Calculated properties

Task: estimate the AM05 result for F5K2NaRb2 (C2/m, no. 12) (remark: doubtful: it includes the strain energy of another functional's geometry).
Answer: heat of formation -2.60 eV/atom

Task: estimate the MACE-MPA-0 (machine-learned potential) result for NiTa2Ti (P4mm, no. 99).
Answer: C11 193.7 GPa, C12 117.0 GPa, C13 152.7 GPa, C33 160.4 GPa and C44 15.82 GPa

In experiments on S2Si (I-42d), the volume is 21.34 Å³/atom (diffraction).
Q: What does r2SCAN meta-GGA give for tetragonal S2Si (I-42d, no. 122)?
A: The cell volume per atom is 22.3 Å³ per atom.

Q: What does SCAN give for CaGa2In2 (P-3m1, no. 164)?
A: The density of electronic states g(E) within roughly 0.2 eV on either side of the Fermi level is 0.322 states/eV per atom.

Task: estimate the HSE06 hybrid DFT result for Al2CO (P-4m2).
Answer: theoretical smallest direct gap 2.331 eV

Q: What does DFT-LDA give for CsRbGeCl4 (I4mm) (+2% uniaxial strain along [110])?
A: The ΔE vs. the undeformed cell is 0.823 meV per atom and the uniaxial normal stress (compression negative) is 0.471 GPa.

Q: What does GGA-PBEsol give for GeSi3Y2 (C2221, no. 20)?
A: The density of electronic states g(E) within roughly 0.4 eV on either side of the Fermi level is 0.384 states/eV per atom, the G_Hill is 31.85 GPa, the Young's modulus (Voigt–Reuss–Hill average) is 85.24 GPa, the maximum zone-centre phonon frequency ω_max of the modelled cell is 437.1 cm⁻¹, the energy of mixing ΔE_mix (reference states: YSi2 and YGe2, both in space group I41/amd) is 15.34 meV per atom and the Poisson's ratio (Voigt–Reuss–Hill average) is 0.338.

Q: What does r2SCAN+D3(BJ) give for Ba4Sr2ZrO8 (I4/mmm)?
A: The one-third of the trace of the high-frequency dielectric tensor is 3.593, the orientationally averaged refractive index in the long-wavelength limit is 1.895 and the optical anisotropy Δn (n_e − n_o) is 0.002.